Crystal & Space group & System & Method & Result & observed \\
\hline
ZnTe & F$\bar{4}$3m, cubic & under +2.25% shear between [110] and [001] & r2SCAN & average lattice thermal conductivity at 300 K 19.08 W m-1 K-1; mean phonon thermal conductivity κ$_{ph}$ at 300 K, excluding phonon-isotope scattering 19.96 W m-1 K-1 & unstrained ZnTe (cubic, F-43m): thermal conductivity 0.18 W/(cm K) (300 K) \\
GaAlO$_3$ & R3m, rhombohedral & under 1.5 GPa & PET-MAD-S 1.6+D3(BJ) (machine-learned potential) & average lattice thermal conductivity at 300 K 6.572 W m-1 K-1; phonon thermal conductivity perpendicular to the c-axis at 300 K 5.828 W m-1 K-1; lattice thermal conductivity in the c direction at 300 K 8.060 W m-1 K-1; mean phonon thermal conductivity κ$_{ph}$ at 300 K, excluding phonon-isotope scattering 6.596 W m-1 K-1 & - \\
Pb$_5$SnTe$_6$ & P$\bar{3}$m1, trigonal & - & r2SCAN & average lattice thermal conductivity at 300 K 0.808 W m-1 K-1; phonon thermal conductivity perpendicular to the c-axis at 300 K 0.791 W m-1 K-1; lattice thermal conductivity in the c direction at 300 K 0.843 W m-1 K-1; mean phonon thermal conductivity κ$_{ph}$ at 300 K, excluding phonon-isotope scattering 0.810 W m-1 K-1 & - \\
Al$_3$P$_2$Sb & P3m1, trigonal & - & PET-OMAD-S+D3(BJ) (machine-learned potential) & average lattice thermal conductivity at 300 K 24.16 W m-1 K-1; phonon thermal conductivity perpendicular to the c-axis at 300 K 28.96 W m-1 K-1; lattice thermal conductivity in the c direction at 300 K 14.55 W m-1 K-1; mean phonon thermal conductivity κ$_{ph}$ at 300 K, excluding phonon-isotope scattering 24.36 W m-1 K-1 & - \\
chalcopyrite ZnGeP$_2$ & I$\bar{4}$2d, tetragonal & - & PET-OMAD-S (machine-learned potential) & average lattice thermal conductivity at 300 K 40.66 W m-1 K-1; phonon thermal conductivity perpendicular to the c-axis at 300 K 40.95 W m-1 K-1; lattice thermal conductivity in the c direction at 300 K 40.09 W m-1 K-1; mean phonon thermal conductivity κ$_{ph}$ at 300 K, excluding phonon-isotope scattering 45.43 W m-1 K-1 & thermal conductivity 0.35 W/(cm K) (chalcopyrite, single crystal), thermal conductivity 35 W/(m K) (in the basal plane, 300 K), thermal conductivity 36 W/(m K) (along c, 300 K) \\
YNiSb & F$\bar{4}$3m, cubic & - & PET-OMat-S (machine-learned potential) & average lattice thermal conductivity at 300 K 8.082 W m-1 K-1; mean phonon thermal conductivity κ$_{ph}$ at 300 K, excluding phonon-isotope scattering 8.304 W m-1 K-1 & thermal conductivity 2.3 W/(m K) (300 K, lattice part) \\
CdZn$_2$S$_3$ & Imm2, orthorhombic & - & PET-MAD-S 1.6+D3(BJ) (machine-learned potential) & average lattice thermal conductivity at 300 K 11.37 W m-1 K-1; mean phonon thermal conductivity κ$_{ph}$ at 300 K, excluding phonon-isotope scattering 12.05 W m-1 K-1 & - \\
ordered Hg$_{0.5}$Zn$_{0.5}$Se & P$\bar{4}$m2, tetragonal & under 1.5 GPa & r2SCAN & average lattice thermal conductivity at 300 K 1.692 W m-1 K-1; phonon thermal conductivity perpendicular to the c-axis at 300 K 1.939 W m-1 K-1; lattice thermal conductivity in the c direction at 300 K 1.198 W m-1 K-1; mean phonon thermal conductivity κ$_{ph}$ at 300 K, excluding phonon-isotope scattering 1.706 W m-1 K-1 & - \\
B$_2$PAs & P$\bar{4}$m2, tetragonal & under +3% shear between [100] and [001] & PET-MAD-S 1.6 (machine-learned potential) & average lattice thermal conductivity at 300 K 355.9 W m-1 K-1; phonon thermal conductivity perpendicular to the c-axis at 300 K 380.7 W m-1 K-1; lattice thermal conductivity in the c direction at 300 K 306.5 W m-1 K-1; mean phonon thermal conductivity κ$_{ph}$ at 300 K, excluding phonon-isotope scattering 375.2 W m-1 K-1 & - \\
ordered Mg$_{0.5}$Zn$_{0.5}$O & R3m, rhombohedral & (0001) in-plane biaxial strain of -2% & PET-MAD-S 1.6 (machine-learned potential) & average lattice thermal conductivity at 300 K 45.76 W m-1 K-1; phonon thermal conductivity perpendicular to the c-axis at 300 K 51.41 W m-1 K-1; lattice thermal conductivity in the c direction at 300 K 34.47 W m-1 K-1; mean phonon thermal conductivity κ$_{ph}$ at 300 K, excluding phonon-isotope scattering 50.15 W m-1 K-1 & - \\
K$_2$LiGaF$_6$ & Fm$\bar{3}$m, cubic & - & r2SCAN & average lattice thermal conductivity at 300 K 2.491 W m-1 K-1; mean phonon thermal conductivity κ$_{ph}$ at 300 K, excluding phonon-isotope scattering 2.496 W m-1 K-1 & - \\
wurtzite ZnSe & P63mc & - & PBEsol & average lattice thermal conductivity at 300 K 17.32 W m-1 K-1; phonon thermal conductivity perpendicular to the c-axis at 300 K 17.12 W m-1 K-1; mean phonon thermal conductivity κ$_{ph}$ at 300 K, excluding phonon-isotope scattering 18.10 W m-1 K-1 & ZnSe (F-43m): thermal conductivity 18 W/(m K) (polycrystal, CVD), thermal conductivity 18 W/(m K) (300 K, CVD material) \\